First-principles data

KNa2P [Pmmn], +1.5% biaxial strain in the (001) plane by WC → calculated minimum direct energy gap 0.320 eV
PbCl₄ (plumbic chloride) [I4̄2m, #121], external pressure of 3 GPa by sX-LDA → calculated minimum direct energy gap 2.231 eV
SrS₂ (strontium disulfide) [C2/c, #15], with the lattice vectors of SrSe₂ by LDA → calculated minimum direct energy gap 1.441 eV
NaInSe₂ [C2, #5], with the lattice vectors of NaInS₂ by TASK → calculated minimum direct energy gap 2.799 eV
Sn₂Ge₃S₂Te₃ [Cm, #8], -1% strain applied along the [100] axis by HSE06 → calculated minimum direct energy gap 0.790 eV, energy relative to the unstrained structure 0.223 meV per atom, axial stress under uniaxial loading (tensile positive) -0.281 GPa
ZnAsS₃ [C2/m, #12], (001) in-plane biaxial strain of +1.5% by rVV10 → calculated minimum direct energy gap 1.242 eV
Ti₂PtS₃Se₃ [P3m1, #156] by HSE06+D3(BJ) → calculated minimum direct energy gap 0.584 eV, G_VRH 36.00 GPa, modulus of elasticity (Hill average) 87.68 GPa, second-order elastic constant C11 157.4 GPa, second-order elastic constant C12 39.88 GPa, second-order elastic constant C13 21.85 GPa
Sc₂CH₂ [P3̄m1, #164], with the lattice vectors of Sc₂CF₂ by HSE06+D3(BJ) → calculated minimum direct energy gap 1.664 eV
BiTaO₄ (bismuth tantalate) [I4₁/a, #88] by HSE06 → calculated minimum direct energy gap 4.798 eV; vs experiment: BiTaO4 (P-1): band gap 2.77 eV (powder, UV-visible diffuse reflectance)
Cd₅HgZn₂Se₈ [P3m1, #156] by r2SCAN → calculated minimum direct energy gap 0.647 eV
GeBi₂Te₄ [R3̄m, #166], with the lattice vectors of SnBi₂Te₄ by HSE06 → calculated minimum direct energy gap 1.156 eV; vs experiment: unstrained GeBi2Te4 (trigonal, R-3m): band gap 0.19 eV
ordered Rb₀.₅K₀.₅Br [Fm3̄m, #225] by HSE06 → calculated minimum direct energy gap 5.286 eV
YSc₂AlN₄ [R3̄m, #166], (101̄0) in-plane biaxial strain of +1.6% by HSE06 → calculated minimum direct energy gap 2.274 eV, energy relative to the unstrained structure 7.511 meV per atom, average in-plane normal stress (+ tensile, − compressive) 6.454 GPa
Ba2AsI [R3m] by r2SCAN0 → calculated minimum direct energy gap 2.868 eV
powellite (calcium molybdate), (001) in-plane biaxial strain of +1% by RS-DDH → calculated minimum direct energy gap 5.817 eV; vs experiment: unstrained CaMoO4 (I41/a): band gap 3.87 eV (powder, optical band gap)
MgGeAsP [I2₁2₁2₁, #24] by DD-RSH-CAM → calculated minimum direct energy gap 1.987 eV
NaTaF6 [P42/mcm] by HISS+SOC → calculated minimum direct energy gap 9.359 eV
NaLi₄NBr₂ [R3̄m, #166] by PBEsol+D3(BJ) → calculated minimum direct energy gap 1.675 eV
Ga₂Al₂P₃As [P3m1, #156] by r2SCAN → calculated minimum direct energy gap 1.621 eV
B20 RuGe, uniaxial strain ∥ [111]: +2%, transverse dimensions constant by GW (G₀W₀@HSE06) (remark: doubtful) → calculated minimum direct energy gap 0.600 eV; vs experiment: unstrained RuGe (B20 cubic, P213): band gap 0.15 eV (ceramic, electrical resistivity)
anatase titania [I4₁/amd, #141], sheared by +1.5% between the [100] and [001] axes by HSE06 → calculated minimum direct energy gap 3.986 eV; vs experiment: unstrained TiO2 (anatase, I41/amd): smallest direct gap 3.98 eV (experiment quoted from earlier work)
alpha-mercuric sulfide, (101̄0) in-plane biaxial strain of -1.5% by HSE06+D3(BJ) → calculated minimum direct energy gap 2.257 eV; vs experiment: unstrained HgS (P3221): band gap 2.0 eV
BaIrRhO₆ [P312, #149], +0.5% strain applied along the [0001] axis by HISS+SOC (remark: doubtful) → calculated minimum direct energy gap 0.511 eV
Na₂Al₂SSe₃ [C2, #5], with the lattice vectors of Ag₂Al₂SSe₃ by DSH → calculated minimum direct energy gap 5.369 eV
BaAl₂O₄ (barium monoaluminate) [C2, #5] by PBEsol → calculated minimum direct energy gap 4.152 eV; vs experiment: BaAl2O4 (P63): optical gap 6.5 eV (roughly, at 10 K, by ultraviolet excitation spectroscopy, on a powder)
Cu₂SiO₃ [Cmc2₁, #36], (100) in-plane biaxial strain of -1.6% by HSE06+D3(BJ) → calculated minimum direct energy gap 2.911 eV, energy relative to the unstrained structure 2.652 meV per atom, average in-plane normal stress (+ tensile, − compressive) -1.855 GPa
BaAu2SnS4 [I222] by HSE06 → calculated minimum direct energy gap 2.280 eV, m_h* (harmonic average over directions) 0.598 m₀
Rh2O3(II)-type indium sesquioxide by GAM → calculated minimum direct energy gap 1.304 eV; vs experiment: In2O3 (Ia-3): optical gap 3.7 eV (roughly, the onset of strong absorption, above a weak onset, at an unstated temperature)
chalcopyrite copper gallium selenide, external pressure of 4 GPa by r2SCAN0 → calculated minimum direct energy gap 2.491 eV; vs experiment: CuGaSe2 (chalcopyrite, I-42d) at ambient pressure: band gap 1.72 eV
ferroselite (iron diselenide), (010) in-plane biaxial strain of +3% by PBEsol → calculated minimum direct energy gap 0.778 eV
SrCaMgSe3 [C2/c] by CAM-B3LYP → calculated minimum direct energy gap 5.818 eV
ordered In₀.₅Ga₀.₅Se [P3m1, #156], sheared by +4.5% between the [112̄0] and [0001] axes by HSE06+D3 → calculated minimum direct energy gap 1.335 eV, energy relative to the unstrained structure 0.883 meV per atom, τ 0.212 GPa